At the DFT-PBEsol level, Gd1 S6 Sc1 Y2 (space group C2/m, No. 12) shows a volume of 21.4 Å3/atom.
According to rMS-RPBEl, Hf1 Pd1 Sb1 (space group P$\bar{6}$2m, No. 189) ((0001) biaxial strain, ε = +0.5%) has a volume of 19.4 Å3/atom.
In the lab, Be2C (Fm-3m) shows a volume of 6.77 Å³/atom (diffraction). According to WC, Be2C (space group Fm-3m) has a volume of 6.8 Å3/atom.
According to BEEF-vdW, Cu2 V1 (space group Immm, No. 71) has a volume of 12.6 Å3/atom.
According to SevenNet-0 (machine-learned potential), Ti4InGa (space group C2/m) (remark: doubtful: it relaxed to a cell whose proportions differ from the given one's by over 8%) has a volume of 17.6 Å3/atom.
According to PET-MAD-S 1.6 (machine-learned potential), ordered Sn$_{0.5}$Si$_{0.5}$O$_{2}$ (space group Cc, No. 9) has a volume of 17.1 Å3/atom.
As measured, C8H8OS2 (P-1) has a volume of 10.56 Å³/atom (123 K, diffraction). According to MACE-MPA-0+D3(BJ) (machine-learned potential), C$_{8}$H$_{8}$OS$_{2}$ (space group P$\bar{1}$, No. 2) (remark: doubtful: it relaxed to a cell whose proportions differ from the given one's by over 8%) has a volume of 11.1 Å3/atom.
At the DFT-r2SCAN level, Al2 Ba2 O9 Sn1 Sr1 (space group P$\bar{3}$m1, No. 164) ((0001) biaxial strain, ε = +0.75%) shows a volume of 12.5 Å3/atom.